First-principles data

According to CHGNet 0.3.0 (machine-learned potential), AlGa3In3Sb7 in R3m, no. 160 ([0001] axis strained uniaxially by -3%) has an elastic strain energy of 1.579 meV atom⁻¹ and a longitudinal stress in uniaxial tension (+) or compression (−) of -0.496 GPa.
According to PBEsol, In5Sb4Bi in R3m, no. 160 ([0001] axis strained uniaxially by +2.25%) has a lattice constant a of 4.620 Å, a lattice constant c of 58.01 Å, a crystal density of 5.902 g/cm³, a mean NN distance of 2.845 Å, a minimum first-shell distance around Sb of 2.839 Å and a longest Sb bond length in the first coordination shell of 2.858 Å.
At the LDA level, Hg2Be in Amm2, no. 38 (using the BeZn2 cell parameters) shows a density of states within about 0.2 eV of the Fermi energy of 0.099 states/eV per atom.
According to PET-MAD-S 1.6 (machine-learned potential), LiScN2I2 in P21/c has a formation energy from the elements of -0.94 eV atom⁻¹.
At the PET-MAD-S 1.6 (machine-learned potential) level, ordered Ge1.5Si1.5N4 in R3, no. 146 shows a bulk modulus of 244 GPa.
According to PBEsol0, SiSn in P-6m2 has a theoretical direct band gap of 1.309 eV.
At the LDA level, t-zirconia (remark: doubtful; without LO-TO splitting) shows a highest phonon wavenumber at q = 0 (without LO–TO splitting) of 662 1/cm. As measured, it has a highest zone-centre phonon of 648 cm⁻¹ (tetragonal, powder, Raman spectroscopy).
According to PBE, GaAlSbBi in Pmm2, no. 25 has a lowest optical phonon frequency at Γ (imaginary shown as negative) of 45.14 1/cm.
According to GFN1-xTB (tight binding), AlGa5P3As3 in Pmm2, no. 25 ([001] axis strained uniaxially by -2%) has an elastic strain energy of 1.633 meV atom⁻¹ and a longitudinal stress in uniaxial tension (+) or compression (−) of -1.117 GPa.
At the r2SCAN+rVV10 level, manganese(II) iodide in C2/m, no. 12 shows a maximum site-projected spin moment of 4.454 μ_B. As measured, MnI2 (trigonal, P-3m1) has an ordered moment of 4.6 μB (for Mn, 1.3 K).
According to r2SCAN, ordered KCl0.8I0.2 in P4/mmm, no. 123 (remark: doubtful: it includes the strain energy of another functional's geometry) has a formation energy from the elements of -2.00 eV atom⁻¹.
According to GFN1-xTB (tight binding), ordered Sn0.0625Si0.4375Ge0.5 in P-4m2, no. 115 has an elastic stiffness c33 of 109.1 GPa, an elastic stiffness c44 of 42.20 GPa, a polycrystalline Poisson's ratio ν (Hill average) of 0.294, an empirically estimated Vickers hardness of 5.380 GPa, a longitudinal sound velocity v_l (polycrystalline) of 5.579 km/s and a v_t (polycrystal) of 3.011 km/s.